Calculations on AsCdCo in P4/nmm with GGA-PBEsol yield an aggregate shear-wave velocity VS of 2.087 km/s and a θD^el of 276.5 K.

Calculations on the (100) surface of RhCuAl4 in I422 (6.0 Å film) with GGA-PBEsol yield an E_vac − EF of 4.36 eV.

Calculations on C40 TaSi2 in P6222 with r²SCAN (remark: doubtful: it includes the strain energy of another functional's geometry) yield a formation energy of -0.45 eV/atom. Measurements on TaSi2 (P6222) find a formation enthalpy of -27.9 kcal/mol (298 K).

With HSE06@PBE, we obtain for the cubic AsB (110) surface in F4̄3m (10.1 Å film) a calculated electronic band gap of 1.15 eV. In experiments on AsB (cubic, F-43m), the band gap is 2.1 eV (single crystal, (110) face, approximate, interior of cleaved surface, p-type, possible tip-induced band bending, scanning tunnelling spectroscopy).

Calculations on a two-dimensional crystal of SSe₃SnTi in Cm (2 layers) with optB86b-vdW yield an E_vac − EF of 5.88 eV.

With GGA-PBEsol, we obtain for InAl3Ga2As6 in P3m1 an a of 4.054 angstrom and a c of 20.04 angstrom.

Calculations on Heusler LuCu2In in Fm-3m with PET-OMat-S (machine-learned potential) yield a formation energy of -0.32 eV/atom.

Calculations on the Br₄F₂Mg₃ (100) surface in I4/mmm (3.9 Å film) with GGA-PBEsol yield an ionization energy of 6.77 eV.

With PBE+D3(BJ), we obtain for a two-dimensional crystal of STeW in R3m (2 layers) (remark: doubtful) an electron affinity of 5.63 eV.

Calculations on the chalcopyrite Ga₀.₅Al₀.₅P (110) surface (9.6 Å film) with r2SCAN+D3(BJ) yield an ionization energy of 5.76 eV.

With DFT-LDA, we obtain for BiCa₈O₂Sb₃ in Amm2 an average electron effective mass of 0.18 m_e.

Calculations on the Cl₂ILi₃ (100) surface in I4/mmm (11.6 Å film) with LAK (remark: doubtful: it includes the strain energy of another functional's geometry) yield a surface energy of 0.16 J/m2.

With r²SCAN, we obtain for AsBr₂KSn₂ in P6̄m2 a formation energy of -0.83 eV/atom.

Calculations on wurtzite InN in P6₃mc with MACE-MPA-0 (machine-learned potential) yield a bulk modulus of 113 GPa. When InN (P63mc) is measured, the bulk modulus is 125.5 GPa (powder, x-ray diffraction in a diamond-anvil cell).

With GGA-PBEsol, we obtain for NbRu₉TaW in P3m1 a mean atomic volume of 14.2 Å³ per atom.

With PBEsol+D3(BJ), we obtain for a two-dimensional crystal of BiSbSeTe₂ (remark: doubtful) an ionization energy of 5.14 eV.